compound  space group  case  theory  remark  result  experiment
LaNiO2  P4/mmm  at 5 GPa  HSEsol  -  calculated band gap 0.00 eV  -
CaPb2  R-3m  -  GGA-PBEsol  -  elastic Debye temperature 160.1 K  -
Au2KP  I-42d  +1.5% (001) biaxial strain  MACE-MPA-0 (machine-learned potential)  doubtful  energy relative to the unstrained cell 0.564 meV/atom; mean in-plane stress, positive in tension 0.186 GPa  -
Cd3ZnSeTe3  P3m1  -  GGA-PBEsol  -  volume 31.1 Å³/atom  -
Cu3ZrS4  P-43m  -  r²SCAN  -  Poisson's ratio (Hill average) 0.281; longitudinal speed of sound in a polycrystal 3.749 km/s; transverse speed of sound in a polycrystal 2.069 km/s; elastic Debye temperature 247.6 K  -
CdAuF5  P-1  -  GGA-PBEsol  -  hole mass (harmonic mean over directions) 1.967 m_e  -
SnPbTe2  P1  -  N12  -  calculated band gap 0.29 eV  -
CuRh4Sc5  P4/mmm  -  GGA-PBEsol  -  density 7.112 g/cm³; mean distance to the nearest neighbour 2.766 Å; lattice constant a 3.176 Å; lattice constant c 16.21 Å; mean distance from the Rh site to its 8 nearest neighbours 2.765 Å  -
MnCrVGe  F-43m  -  DFT-LDA  doubtful  formation energy -0.20 eV/atom  -
PtCuAl  Imma  -  WC  doubtful: it includes the strain energy of another functional's geometry  formation energy -0.43 eV/atom  -
Al2NiMn  P4/mmm  -  DFT-LDA  doubtful: it includes the strain energy of another functional's geometry  formation energy -0.40 eV/atom  -
NiPt2Fe3Mn2  Pmm2  external pressure of 6 GPa  r²SCAN  not the ground state  lattice constant a 3.487 Å; lattice constant b 5.475 Å; lattice constant c 5.491 Å; density 11.50 g/cm³; mean distance to the nearest neighbour 2.590 Å; shortest distance from Fe to its first shell of neighbours 2.579 Å  -
AgFe8  I4/mmm  -  PET-OMat-S (machine-learned potential)  -  bulk modulus 139 GPa  -
CB4Cl6O  R3m  external pressure of 1.5 GPa  BEEF-vdW  doubtful  hole mass (harmonic mean over directions) 6.661 m_e  -
CdPI  Cmcm  -  DFT-LDA  -  density of states within about 0.2 eV of the Fermi level 0.173 states/eV per atom  -
MgB2GeO6  R-3  external pressure of 2 GPa  DD-PBE0  -  onset of strong absorption (10 per μm) 9.105 eV; reflectance at 589 nm 6.186 %; refractive index at 589 nm 1.662; extinction coefficient at 589 nm 0.000; refractive index at 193 nm 1.780; extinction coefficient at 193 nm 0.000  -
CrSe  Cmcm  -  r²SCAN  -  density of states within about 0.4 eV of the Fermi level 0.394 states/eV per atom; spin polarisation near the Fermi level 96.31 %; largest spin moment on one atom 3.894 μB  CrSe (P63/mmc): ordered moment 2.9 μB (powder, for Cr, in the basal plane, neutron diffraction)
Cu7Co  Fm-3m  -  HSE  not the ground state; doubtful; without LO-TO splitting  highest zone-center phonon 247 cm-1  -
hexagonal Gd2O3  P-3m1  +5.4% shear strain between [11-20] and [1-100]  r²SCAN  -  largest spin moment on one atom 6.752 μB; energy relative to the unstrained cell 6.719 meV/atom; shear stress 2.837 GPa  -
FeCo3Ni3  P63/m  -3.6% biaxial strain in the (0001) plane, other dimensions held  HSE  -  density of states within about 0.4 eV of the Fermi level 0.273 states/eV per atom; spin polarisation near the Fermi level -28.04 %; largest spin moment on one atom 3.148 μB  -
PtPdSe2O6  P-1  -  r2SCAN+rVV10  -  longest distance from Pd to its first shell of neighbours 2.026 Å  -
CaZnAsI  R-3m  +3.6% shear strain between [1-100] and [0001]  MACE-MPA-0+D3(BJ) (machine-learned potential)  -  energy relative to the unstrained cell 0.935 meV/atom; shear stress 0.229 GPa  -
HgSnSe2  P3m1  -  HSE  -  calculated smallest direct gap 0.375 eV; hole mass (harmonic mean over directions) 0.134 m_e  -
InPbCsCl6  P312  -0.75% (0001) biaxial strain  GGA-PBEsol  -  energy relative to the unstrained cell 0.339 meV/atom; mean in-plane stress, positive in tension -0.189 GPa  -
Rb2I3BrF2  Cmcm  ordering with Amm2 symmetry, 50% of pairs unlike  SOGGA  doubtful: it includes the strain energy of another functional's geometry  energy relative to the I4mm order -3.410 meV/atom  -
BaGe4O9  P321  -1.6% biaxial strain in the (11-20) plane  r²SCAN  -  strain normal to the (11-20) plane 1.487 %  -
InCuPd2  P4/mmm  -  GGA-PBEsol  -  formation energy -0.41 eV/atom  -
In2Hg2MgSr  P-3m1  -  WC  -  volume 25.5 Å³/atom  -
cubic Laves phase YCo2  Fd-3m  -  optPBE-vdW  doubtful: the cell isn't fully relaxed  lowest optical phonon at the zone centre (negative if imaginary) 113.8 cm⁻¹  -
UAs  Pm-3m  -  GGA-PBEsol  -  elastic constant C12 76.37 GPa; elastic constant C44 22.45 GPa; largest spin moment on one atom 2.171 μB; Poisson's ratio (Hill average) 0.370; longitudinal speed of sound in a polycrystal 3.473 km/s; transverse speed of sound in a polycrystal 1.578 km/s  UAs (rock-salt, Fm-3m): ordered moment 1.93 μB (for U, antiferromagnetic phase between 66 and 128 K, neutron diffraction)
MnTaMoIr  F-43m  -  GGA-PBEsol  -  density of states within about 0.4 eV of the Fermi level 0.746 states/eV per atom; spin polarisation near the Fermi level 47.61 %; largest spin moment on one atom 2.910 μB; magnetocrystalline anisotropy (positive for an easy axis) 0.000 meV/atom; magnetocrystalline anisotropy per volume (positive for an easy axis) 0.000 MJ/m³; orbital moment of the most magnetic element 0.077 μB  -
SnNb2  I4/mmm  -  PET-MAD-S 1.6 (machine-learned potential)  -  volume 19.4 Å³/atom  -